Simulation summary

At the PBEsol level, HfTi2C (Cmmm) shows an average volume per atom of 15.2 Å^3/atom.

At the PBEsol level, tetragonal intermetallic GdCoPb5 (P4/mmm) shows an average volume per atom of 25.4 Å^3/atom.

At the MACE-MPA-0 (machine-learned potential) level, monoclinic intermetallic Ru4PtNi (Pm) (Amm2 configuration) shows an average volume per atom of 13.6 Å^3/atom.

At the PBEsol level, orthorhombic gadolinium ruthenium oxide (Gd3RuO7) (Cmcm) shows an average volume per atom of 12.8 Å^3/atom. In experiments on Gd3RuO7 (Cmcm), the volume is 13.11 Å³/atom (diffraction).

According to PET-MAD-S 1.6 (machine-learned potential), rhombohedral calcium nickel arsenide (Ca2Ni3As) (R-3m) has an average volume per atom of 15.7 Å^3/atom.

At the SevenNet-l3i5 (machine-learned potential) level, rhombohedral Ga2In5P6As (R3m) shows an average volume per atom of 25.3 Å^3/atom.

At the SevenNet-0+D3(BJ) (machine-learned potential) level, rhombohedral calcium scandium oxide (Ca3Sc4O9) (R3) shows an average volume per atom of 12.9 Å^3/atom.

At the PBEsol level, tetragonal indium aluminum selenide (In2AlSe4) (P-42c) shows an average volume per atom of 27.7 Å^3/atom.

At the PBEsol level, rhombohedral intermetallic Ca4HgPb2 (R-3m) shows an average volume per atom of 31.1 Å^3/atom.

At the PET-OMAD-S (machine-learned potential) level, Cd2Zn3Se3Te2 (R3m) (at 2 GPa) shows an average volume per atom of 25.9 Å^3/atom.

According to r2SCAN, hexagonal scandium cobalt gallium germanide (Sc3CoGa3Ge2) (P-62m) (uniaxially strained by -0.75% along [1-100]) has an average volume per atom of 16.6 Å^3/atom.

At the SevenNet-l3i5 (machine-learned potential) level, monoclinic SnSbSe2 (P21/m) shows an average volume per atom of 28.9 Å^3/atom.

According to SevenNet-0 (machine-learned potential), monoclinic hafnium zirconium oxide (HfZrO4) (Pc) has an average volume per atom of 11.5 Å^3/atom.

According to MACE-MPA-0 (machine-learned potential), trigonal intermetallic PdAu2In (P3m1) (uniaxially strained by -1.5% along [11-20]) has an average volume per atom of 18.7 Å^3/atom.

According to r²SCAN+rVV10, C14H14N4O6 (P-1) (+3% uniaxial strain along [100]) has an average volume per atom of 8.7 Å^3/atom. Experiment gives unstrained C14H14N4O6 (P-1) a volume of 9.09 Å³/atom (100 K, diffraction).

According to r²SCAN+D3(BJ), rhombohedral LaFCl2 (R3m) has an average volume per atom of 23.8 Å^3/atom.

According to CHGNet 0.3.0+D3(BJ) (machine-learned potential), hexagonal zinc aluminum gallium oxide (Zn4AlGaO7) (P63/mmc) (+1.5% biaxial strain parallel to (0001)) has an average volume per atom of 11.4 Å^3/atom.

According to PBEsol, CuAg2N (C2/m) has an average volume per atom of 13.2 Å^3/atom.

According to GFN1-xTB (tight binding), rhombohedral In5PAs4 (R-3m) has an average volume per atom of 19.5 Å^3/atom.

At the PBEsol level, CuCr2S4 (Fd-3m) (started as I41/amd) shows an average volume per atom of 16.2 Å^3/atom. In experiments on it, the volume is 16.91 Å³/atom (diffraction).

At the r2SCAN level, chalcopyrite SnZnN2 shows an average volume per atom of 13.5 Å^3/atom.

At the HSE06 level, trigonal Mg2Hg2SSe3 (P3m1) shows an average volume per atom of 27.0 Å^3/atom.

According to r2SCAN, Cd2SnS2Te (I4/mmm) has an average volume per atom of 24.7 Å^3/atom.

At the LAK level, tetragonal cesium scandium iodide (Cs2ScI5) (P4/mmm) (uniaxially strained by +1.5% along [001]) shows an average volume per atom of 51.3 Å^3/atom.

At the PBEsol level, monoclinic palladium platinum carbide (Pd2PtC2) (C2) (-4.5% biaxial strain parallel to (010)) shows an average volume per atom of 11.9 Å^3/atom.

According to PET-OMat-S (machine-learned potential), orthorhombic PbSi5Ge6 (C222) has an average volume per atom of 23.4 Å^3/atom.

At the HISS level, trigonal Zr6Ge2N (P-31m) shows an average volume per atom of 20.3 Å^3/atom.

At the r2SCAN level, rhombohedral Ga6InAs3Sb4 (R3m) shows an average volume per atom of 27.1 Å^3/atom.

At the r²SCAN+rVV10 level, Tl3SbF6 (R3) shows an average volume per atom of 19.3 Å^3/atom.

At the PET-OMat-S+D3(BJ) (machine-learned potential) level, monoclinic Nb3TaAs2P2 (Cm) (+2.25% biaxial strain parallel to (001)) shows an average volume per atom of 16.8 Å^3/atom.

According to rev-vdW-DF2, Bi2Se2Te (R3m) has an average volume per atom of 30.8 Å^3/atom. As measured, Bi2Se2Te (R-3m) has a volume of 29.43 Å³/atom (diffraction).

At the r²SCAN+D3(BJ) level, trigonal Sn2S3Se (P3m1) (+1% biaxial strain parallel to (0001)) shows an average volume per atom of 24.1 Å^3/atom.